Simulation summary

At the PBEsol level, δ′-niobium mononitride (P6₃/mmc) shows a DOS within ~0.2 eV of E_F of 0.202 states/eV per atom and a mean carrier speed at the Fermi energy of 4.731 10⁵ m/s.
At the LDA level, a sheet of orthorhombic W₂Se₃Te (Pmn2₁) (1L) (remark: doubtful: it includes the strain energy of another functional's geometry) shows an E_f of -0.4 eV/atom.
According to RPBE+D3, the (110) surface of zinc-blende CdTe (F-43m) (11.7 Å film) has an electron affinity (EA) of 3.8 eV. Experiment gives CdTe (zinc blende, F-43m) an electron affinity of 4.28 eV (300 K).
According to HSE06@PBE, the (110) surface plane of cubic SiSn (F-43m) (H-passivated thin film, t = 10.6 Å) has an electron affinity (EA) of 3.2 eV.
According to PBEsol, In2SiGeO7 (Cm) has an electron effective mass of 0.30 m_0.
According to r2SCAN, monoclinic Cs₂AlGaS₄ (C2) has a reciprocal of the direction-averaged inverse hole effective mass of 2.078 m_0, a Voigt–Reuss–Hill shear modulus of 8.35 GPa, an E_Hill of 21.53 GPa, a mixing energy relative to CsGaS₂ and CsAlS₂ in the C2/c structure of 1.749 meV atom⁻¹, a Poisson's ratio (Hill) of 0.289 and a longitudinal sound velocity v_l (polycrystalline) of 2.942 km/s.
At the PET-MAD-S 1.6 (machine-learned potential) level, corundum-type gallium(III) oxide shows a volume of 10 Å³ per atom. Experimentally, Ga2O3 (C2/m) has a volume of 10.44 Å³/atom (273 K, diffraction).
According to PBE, the (11-20) surface plane of trigonal Si₂CGe (P3m1) (3.5 Å thick film) has a calculated E_g (direct) of 0.669 eV.